[PBE] CoNi2Si6 (space group P-3m1, #164): lattice constant a = 3.811 angstrom, unit cell dimension c = 9.433 angstrom, crystal density = 4.827 g/cc, average nearest-neighbor distance ⟨dNN⟩ = 2.320 angstrom, shortest Co nearest-neighbour distance = 2.295 angstrom, distance from Co to its farthest first-shell neighbor = 2.326 angstrom
[PBEsol] CeAgSb2 (space group P4/nmm, #129): lattice constant a = 4.351 angstrom, unit cell dimension c = 10.18 angstrom, crystal density = 8.473 g/cc, average nearest-neighbor distance ⟨dNN⟩ = 2.993 angstrom [expt.: a = 4.364, c = 10.69 Å (polycrystal, quoted from Sologub et al.)]
[PBE+U] TlFeW2O8 (space group P2/c, #13): lattice constant a = 11.10 angstrom, unit cell dimension b = 5.862 angstrom, unit cell dimension c = 5.109 angstrom, conventional unit cell angle β = 90.90 degrees
[PBEsol] ZnRuP2 (space group R3m): lattice constant a = 3.722 angstrom, unit cell dimension c = 18.42 angstrom, crystal density = 5.149 g/cc, average nearest-neighbor distance ⟨dNN⟩ = 2.260 angstrom, shortest Zn nearest-neighbour distance = 2.316 angstrom, distance from Zn to its farthest first-shell neighbor = 2.396 angstrom